Computed values

At the r2SCAN meta-GGA level, tetragonal InAl2N3 (I-4m2) (under biaxial strain of +0.5% in the (001) plane) shows a mean atomic volume of 12.0 Å3/atom.
At the r²SCAN+rVV10 level, trigonal HgGeS (P3m1) shows a mean atomic volume of 25.0 Å3/atom.
According to MACE-MPA-0 (machine-learned potential), tetragonal La4ZrPb3O4 (I4mm) has a mean atomic volume of 23.8 Å3/atom.
According to HSE06 hybrid DFT, MgGeO3 ilmenite (under biaxial strain of -3% in the (10-10) plane) has a mean atomic volume of 9.3 Å3/atom. In experiments on unstrained MgGeO3 (R-3), the volume is 9.67 Å³/atom (diffraction).
At the r²SCAN+rVV10 level, trigonal MnCdZnO3 (P-3m1) (remark: not the ground state) shows a mean atomic volume of 11.1 Å3/atom.
According to HSE06 hybrid DFT, tetragonal CaScAs (P4/nmm) has a mean atomic volume of 23.5 Å3/atom.
At the r2SCAN meta-GGA level, orthorhombic ordered CdSe0.6Te0.4 (Imm2) (under biaxial strain of -1.6% in the (010) plane) shows a mean atomic volume of 30.8 Å3/atom.
According to BEEF-vdW, monoclinic KZnSO4F (C2/c) has a mean atomic volume of 14.2 Å3/atom.
At the DFT (PBEsol) level, TaCo3 (Fmmm) shows a mean atomic volume of 11.8 Å3/atom. Experimentally, TaCo3 (Pm-3m) has a volume of 12.36 Å³/atom (diffraction).
According to HSE06 hybrid DFT, NaY2AgSe4 (P2/m) (-1% uniaxial strain along [010]) has a mean atomic volume of 24.8 Å3/atom.
At the revTPSS level, RuPtZnAl (F-43m) shows a mean atomic volume of 13.4 Å3/atom.
According to EAM (force field), monoclinic Mg3Pd6Ag2Au (C2/m) (under biaxial strain of -0.8% in the (001) plane) (remark: doubtful: it relaxed to a cell whose proportions differ from the given one's by over 8%) has a mean atomic volume of 16.5 Å3/atom.
According to PET-OMat-S (machine-learned potential), trigonal Ga5AlP4As2 (P3m1) (+2% uniaxial deformation along [11-20]) has a mean atomic volume of 22.4 Å3/atom.
According to DFT-LDA, hexagonal close-packed Al (+1.6% uniaxial deformation along [0001]) has a mean atomic volume of 16.0 Å3/atom. In experiments on unstrained Al (Fm-3m), the volume is 16.60 Å³/atom (diffraction).
At the r2SCAN meta-GGA level, tetragonal CuHg2InTe4 (I-42m) shows a mean atomic volume of 32.8 Å3/atom.
According to HSE06 hybrid DFT, rhombohedral BaSnO3 (R-3c) (remark: doubtful) has a mean atomic volume of 14.0 Å3/atom. In the lab, BaSnO3 (Pm-3m) shows a volume of 13.87 Å³/atom (diffraction).
According to DFT-LDA, orthorhombic AgAl3 (Pmmm) has a mean atomic volume of 15.9 Å3/atom.
At the HSE06 hybrid DFT level, Ti3Mo2 (I4/mmm) shows a mean atomic volume of 16.2 Å3/atom.
At the PET-OMat-S (machine-learned potential) level, tetragonal CsCo2P2 (I4/mmm) shows a mean atomic volume of 20.2 Å3/atom.
At the PET-MAD-S 1.6 (machine-learned potential) level, rhombohedral RbAlIn2I6 (R3) shows a mean atomic volume of 44.2 Å3/atom.
According to r2SCAN meta-GGA, monoclinic Ta2Nb7 (C2/m) (under biaxial strain of +1% in the (100) plane) has a mean atomic volume of 18.1 Å3/atom.
At the HSE06 hybrid DFT level, Ti2TaWN4 (I4/mmm) shows a mean atomic volume of 9.8 Å3/atom.
At the BEEF-vdW level, BaCu2P4 (I4/mmm) shows a mean atomic volume of 19.6 Å3/atom.
At the PET-OMat-S (machine-learned potential) level, rhombohedral AuGeAs (R3m) shows a mean atomic volume of 25.7 Å3/atom.